Calculated properties

Formula & Space group & Case & Theory & Remark & Result & lab value \\
\hline
tetragonal ordered InSb$_{0.5}$As$_{0.5}$ & P$\bar{4}$m2 & at 4 GPa & PBE0 & doubtful: the run may have ended in a false, metastable or unconverged electronic or spin state & computed bandgap energy 0.00 eV & InSb0.5As0.5 (alloy, zinc blende, F-43m): band gap 0.11 eV (film, 5 K, magneto-infrared transmission) \\
trigonal Al$_4$Te$_2$SeS & P3m1 & - & PBE+D3 & - & ΔH$_f$ -0.53 eV per atom & - \\
tetragonal YScN$_2$ & P4/mmm & - & HSEsol & - & computed smallest valence-to-conduction band gap at the same k-point 0.944 eV & - \\
BaYCu2O5 & P4/mmm & -1.5% biaxial strain in the (001) plane & PBE & - & volume 12.5 Å^3/atom & - \\
In3Al5N8 & P3m1 & - & PBE0@PBE & - & computed smallest valence-to-conduction band gap at the same k-point 2.123 eV & - \\
tetragonal BaH$_2$GeO$_4$ & I$\bar{4}$2d & - & PBEsol & doubtful & hole effective mass (harmonic mean over directions) 4.128 m0 & - \\
WNbS$_4$ & - & 2D sheet & MS2 & - & electron work function 6.04 eV & - \\
rhombohedral Al$_2$Ga$_3$P$_4$As & R3m & - & PBE & - & volume 21.4 Å^3/atom & - \\
tetragonal GaCu$_2$BS$_4$ & I$\bar{4}$ & - & PBE & - & hole effective mass (harmonic mean over directions) 0.851 m0 & - \\
tetragonal IrRuGeSi & P4mm & - & r²SCAN & - & ΔH$_f$ -0.27 eV per atom & - \\
orthorhombic Al$_2$NiCo & Cmcm & (001) plane strained biaxially by +2% & PBEsol & - & computed bandgap energy 0.00 eV & - \\
Zn2SSe & P-4m2 & +3% biaxial strain in the (001) plane, other dimensions held & PBEsol & - & computed bandgap energy 1.32 eV & - \\
monoclinic ZnSiO$_3$ & Cm & - & MACE-MPA-0 (machine-learned potential) & - & K$_0$ 97 GPa & ZnSiO3 (high-pressure P21/c clinopyroxene): bulk modulus 68 GPa (K0 of high-pressure phase) \\
Sr3HfSnO7 & I4mm & - & PBE & - & volume 15.0 Å^3/atom & - \\
Si & Ia-3 & - & WC & - & volume 18.1 Å^3/atom & volume 18.26 Å³/atom (diffraction) \\
orthorhombic Al$_2$W & Cmmm & in the unit cell of TiAl$_2$ & EAM (force field) & - & K$_0$ 75 GPa & Al2W (P6422): bulk modulus 168 GPa (powder X-ray diffraction in a diamond-anvil cell to 31.5 GPa) \\
monoclinic Ni$_2$CoRuSi$_8$ & P2/m & (001) plane strained biaxially by -4.5% & PBE & - & volume 13.1 Å^3/atom & - \\
tetragonal TiHf$_2$C$_3$ & I4/mmm & - & PET-OMat-S (machine-learned potential) & without LO-TO splitting & ω$_{max}$(Γ) 700 1/cm & - \\
monoclinic Ti$_2$NiS$_2$Se$_2$ & Cm & - & PBE & - & electronic DOS in a window of about ±0.2 eV centered on the Fermi energy 0.384 states/eV per atom & - \\
B4SbAs3 & P-43m & - & PET-MAD-S 1.6 (machine-learned potential) & - & K$_0$ 123 GPa & - \\
rhombohedral GaInAsSb & R3m & - & LDA & - & a-axis lattice constant 4.268 Å; unit cell dimension c 21.16 Å; ρ$_{calc}$ 5.688 g/cm³; average nearest-neighbour interatomic distance 2.585 Å; min. In–1NN distance 2.605 Å; longest In bond length in the first coordination shell 2.717 Å & - \\
orthorhombic LaOH & Fddd & - & r²SCAN+SOC & - & hole effective mass (harmonic mean over directions) 1.195 m0 & - \\
GaSe & - & 2D sheet, biaxial strain ε$_∥$ = -1% & HSE06@PBE & - & ionization energy 6.36 eV & - \\
rhombohedral YTlS$_2$ & R$\bar{3}$m & - & PBE0@PBE & - & computed bandgap energy 2.76 eV & - \\